## Rb2CuAuC4 (Pmmm), at 1.5 GPa
DFT (LDA) results
remark: doubtful: it relaxed to a cell whose proportions differ from the given one's by over 8%
mean atomic volume: 21.5 Å3/atom

## MgCd3S2Se2 (R3m, no. 160)
DFT-HSE06 results
mean atomic volume: 21.0 Å3/atom

## Au3In (Pmmn, no. 59), ε_[001] = -1%, uniaxial
DFT-PBEsol results
mean atomic volume: 17.9 Å3/atom
experimental value: unstrained Au3In (Pmmn): volume 17.98 Å³/atom (diffraction)

## β-lithium aluminide
PET-MAD-S 1.6 (machine-learned potential) results
mean atomic volume: 15.9 Å3/atom

## VRh (Cmmm, no. 65)
DFT-r2SCAN results
mean atomic volume: 13.4 Å3/atom
experimental value: VRh (P4/mmm): volume 13.58 Å³/atom (diffraction)

## rock-salt calcium telluride (Fm-3m, no. 225), +3% (110) biaxial strain
MACE-MPA-0+D3(BJ) (machine-learned potential) results
mean atomic volume: 32.5 Å3/atom
experimental value: unstrained CaTe (Fm-3m): volume 31.93 Å³/atom (diffraction)

## CaNi3Al2 (P6/mmm, no. 191), at p = 2 GPa
SevenNet-l3i5 (machine-learned potential) results
mean atomic volume: 14.9 Å3/atom

## InGa4P5 (Imm2, no. 44)
DFT-HSE06 results
mean atomic volume: 21.4 Å3/atom

## hexagonal Fe3Sn, -2.4% (0001) biaxial strain
MACE-MPA-0 (machine-learned potential) results
mean atomic volume: 13.7 Å3/atom
experimental value: unstrained Fe3Sn (P63/mmc): volume 13.98 Å³/atom (diffraction)

## zinc orthostannate (Pbam, no. 55)
r2SCAN+rVV10 results
mean atomic volume: 11.4 Å3/atom

## In2GaP3 (P3m1)
PBEsol+D3(BJ) results
mean atomic volume: 23.1 Å3/atom

## Sc2InN (R-3m)
WC results
mean atomic volume: 16.8 Å3/atom

## In2TlAl2Sb5 (Imm2), at 3 GPa
PET-OMat-S (machine-learned potential) results
mean atomic volume: 32.1 Å3/atom

## SrRu2Ge2 (I4/mmm, no. 139)
SevenNet-0 (machine-learned potential) results
mean atomic volume: 19.8 Å3/atom

## Mg2Pb3 (R-3m, no. 166)
DFT-r2SCAN results
mean atomic volume: 27.3 Å3/atom

## Pt5S3Se5Te2 (P3m1, no. 156), -2% (0001) biaxial strain
rVV10 results
mean atomic volume: 21.9 Å3/atom

## BeCd4Se3Te2 (Imm2, no. 44), at p = 2 GPa
DFT-HSE06 results
mean atomic volume: 27.6 Å3/atom

## WNi3Cd2 (P4/mmm, no. 123)
MS0 results
mean atomic volume: 13.9 Å3/atom

## CdZn3Te2S2 (Amm2, no. 38)
DFT-PBEsol results
mean atomic volume: 24.7 Å3/atom

## NaMgTlF4 (I4mm, no. 107)
optB88-vdW results
mean atomic volume: 15.4 Å3/atom

## Mn3Pd (Pm-3m, no. 221)
DFT-PBEsol results
mean atomic volume: 11.4 Å3/atom

## TiTaCo2Si2 (Amm2, no. 38)
MS1 results
mean atomic volume: 12.9 Å3/atom

## wurtzite aluminum phosphide, +1% (0001) biaxial strain
GFN1-xTB (tight binding) results
mean atomic volume: 21.8 Å3/atom

## WCrB2 (Amm2, no. 38)
DFT-r2SCAN results
mean atomic volume: 9.3 Å3/atom

## zircon-type LuVO4 (I41/amd)
DFT-r2SCAN results
mean atomic volume: 12.7 Å3/atom
experimental value: volume 12.80 Å³/atom (298 K, diffraction)

## Zn2GaNO2 (Cmc2_1, no. 36)
PBEsol+U results
mean atomic volume: 11.0 Å3/atom

## zinc-blende gallium nitride, at p = 3 GPa
DFT-r2SCAN results
mean atomic volume: 11.3 Å3/atom
experimental value: GaN (P63mc) at ambient pressure: volume 11.52 Å³/atom (diffraction)

## Li6YLuSb4 (C2/m)
DFT-HSE06 results
mean atomic volume: 20.9 Å3/atom

## K2SrO2 (P-3m1, no. 164)
DFT-PBEsol results
remark: doubtful
mean atomic volume: 22.3 Å3/atom

## Ba2STe (R-3m, no. 166)
DFT-HSE06 results
mean atomic volume: 37.9 Å3/atom

## MgHgS2 (R-3m)
DFT (LDA) results
mean atomic volume: 22.9 Å3/atom

## tin dioxide (Pbca, no. 61), +1.5% (001) biaxial strain
DFT-PBEsol results
mean atomic volume: 11.2 Å3/atom
experimental value: unstrained SnO2 (P42/mnm): volume 11.97 Å³/atom (diffraction)